Crystal, Space group, System, Functional, Remark, Result, expt.
Er2Rh3Ge, R-3m, (01-12) surface, RPBE, -, DFT (RPBE) adsorption energy for H* -0.83 eV; RPBE Ead(CH3) 0.64 eV; energy of adsorption of H minus that of CH3 using the Hammer–Hansen–Nørskov revised PBE (RPBE) functional -1.47 eV, -
KAg3S2, R-3m, -, r2SCAN meta-GGA, -, density 4.99 g cm⁻³; energy above the lowest-energy combination of other phases 10 meV/atom; cohesive energy 3.06 eV atom⁻¹, -
TiNbMoB6, P-6m2, -, r2SCAN meta-GGA, -, magnetic moment 0.00 μB per atom, -
Hg2SiO4, Fddd, -, r2SCAN+rVV10, -, atomic volume 13.8 Å^3/atom, -
GdYAc2O6, P21/c, -, r2SCAN meta-GGA, -, formation energy from the elements -3.70 eV atom⁻¹, -
Gd3Pt, Pnma, -, r2SCAN meta-GGA, -, density 9.58 g cm⁻³; energy above the lowest-energy combination of other phases 19 meV/atom; cohesive energy 5.13 eV atom⁻¹; density of states at the Fermi energy 0.86 per eV per atom, -
GeTaS4, P3m1, -, r2SCAN+rVV10, -, formation energy from the elements -0.74 eV atom⁻¹, -
Ru2AlGe2, P4/mmm, -, r2SCAN meta-GGA, -, formation energy from the elements -0.44 eV atom⁻¹, -
HfNi2Si3, I4/mmm, (001) surface, "learned potential, on a structure that it relaxed and DFT didn't", -, MLIP adsorption energy E_ads of C at the MLIP-relaxed geometry 2.35 eV; MLIP adsorption energy E_ads of O at the MLIP-relaxed geometry -0.47 eV; difference in adsorption energies Ead(C) − Ead(O) predicted by an ML potential on its own relaxed structures 2.82 eV, -
TlGaF6, R-3, -, r2SCAN meta-GGA, -, magnetic moment 0.00 μB per atom, -
ScGaO2(OH)2, Pm, -, r2SCAN meta-GGA, -, shallow-donor binding energy in the hydrogenic effective-mass approximation 72.52 meV; effective Bohr radius of a hydrogenic donor 7.6 angstrom; static dielectric constant for point-charge screening 13.0, -
A15 Mo3Al, Pm-3n, (211) surface, DFT (PBE), -, surface energy 2.87 J/m^2, -
Pt2GaPb2, P-3m1, -, r2SCAN meta-GGA, -, atomic volume 23.2 Å^3/atom, -
"BP, doped with 10^17.65 cm⁻³ Si, grown at 900 °C with anion share 0 and 10^−3 bar of hydrogen, annealed at 575 °C", -, -, VASP (PBEsol with hybrid band edges), -, log10 of the hole concentration in cm⁻³ 17.48; log10 of the solubility limit in cm⁻³ 18.45; supersaturation Δμ -0.355 eV, -
"Al2O3: α-Al2O3 with 1 Al, 1 F and 2 N added, and 3 O removed, in charge state +2, structure 3cfcc1", -, -, r2SCAN meta-GGA, -, E − E_start -0.30 eV, -
GaTeCl, Pnnm, -, r2SCAN meta-GGA, -, density 4.29 g cm⁻³; energy above the lowest-energy combination of other phases -51 meV/atom; cohesive energy 2.99 eV atom⁻¹, GaTeCl (phase not stated): density 4.17 g/cm³
LaPt(111) slab, Cmcm, -, r2SCAN+rVV10, -, surface energy 1.10 J/m^2, -
LaIr2Sn2, P4/nmm, (101) surface, DFT (PBE), perhaps lowered by a distortion, surface energy 0.98 J/m^2, -
Zn2P2O7, P21/c, -, r2SCAN meta-GGA, -, atomic volume 10.9 Å^3/atom, "Zn2P2O7 (C2/c): volume 11.02 Å³/atom (350 K, diffraction)"
Pd2CuAg4Au2(201) slab, C2/m, -, RPBE, -, DFT (RPBE) adsorption energy for O* 1.65 eV; RPBE Ead(OOH) 3.94 eV; energy of adsorption of O minus that of OOH using the Hammer–Hansen–Nørskov revised PBE (RPBE) functional -2.29 eV, -
"diamond NV⁻ (back-site Si, ¹³C abundance 0.555%, ²⁹Si abundance 10%) at strain ε = (+0.5, +0.5, 0)%", -, -, r2SCAN broken-symmetry total energies, -, singlet energy relative to the triplet 0.25 eV, -
Mo3B2S9(0001) slab, P-62m, -, r2SCAN+rVV10, -, surface energy 0.17 J/m^2, -
Hg2Zr5N4, P-3m1, -, r2SCAN meta-GGA, -, magnetic moment 0.00 μB per atom, -
ZnSc2Al2O7, R3m, -, r2SCAN meta-GGA, -, atomic volume 10.6 Å^3/atom, -
Be3Ga7AlI16, P1, -, r2SCAN+rVV10, -, computed band gap Eg 2.59 eV, -
H–Si3–H strained by +3% and hole-doped to 1.7×10¹³ cm⁻², -, -, "VASP (PBE, rigid bands)", -, Stark-effect gap shift ΔEg -14 meV; VG -1.77 V; t_CET 1.75 nm, -
CaLa2S3F2, I4/mmm, -, r2SCAN meta-GGA, -, computed minimum direct band gap 1.33 eV, -
"Ge, doped with 10^17.2 cm⁻³ Ga, grown at 700 °C", -, -, VASP (PBEsol with hybrid band edges), -, log10 of the hole concentration in cm⁻³ 17.18; log10 of the solubility limit in cm⁻³ 20.49, -
"NV⁻ center in 3C-SiC with two Sn cap atoms and C at the side site under (+2, +2, −2)% strain", -, -, PBE spin-spin tensor, -, zero-field splitting D 1144 MHz; ZFS parameter E 586 MHz, -
KBeSb, P6_3/mmc, -, r2SCAN+rVV10, -, atomic volume 27.2 Å^3/atom, -
double perovskite Ba2ScTaO6, Fm-3m, (110) surface, r2SCAN meta-GGA, -, surface energy 1.48 J/m^2, -
"HfO2: monoclinic HfO2 with 1 Al added, and 1 Hf and 2 O removed, in charge state +1, structure 1634bb", -, -, our DFT code (PBEsol), -, E − E_start -0.20 eV, -